Calculated properties

[MS-B86bl] C28H10F8Se4 in P21/c (remark: doubtful: it includes the strain energy of another functional's geometry): formation energy from the elements = -0.17 eV atom⁻¹
[hybrid DFT (HSE06)] 2H-ScCuO2 in P63/mmc, +1.5% shear strain between [11-20] and [1-100]: computed lowest direct band-gap energy E_dir = 3.798 eV, elastic strain energy = 0.699 meV atom⁻¹, shear stress τ = 1.166 GPa; vs measured: unstrained ScCuO2 (3-layer polytype, R-3m): optical gap = 3.88 eV (powder, UV-vis absorption spectra)
[PET-MAD-S 1.6+D3(BJ) (machine-learned potential)] trigonal Sn3Pt2S7Se3 in P3m1: formation energy from the elements = -0.52 eV atom⁻¹
[DFT-PBEsol] monoclinic InSbSe2 in C2/c: electronic DOS in a window of about ±0.2 eV centered on the Fermi energy = 0.212 states/eV per atom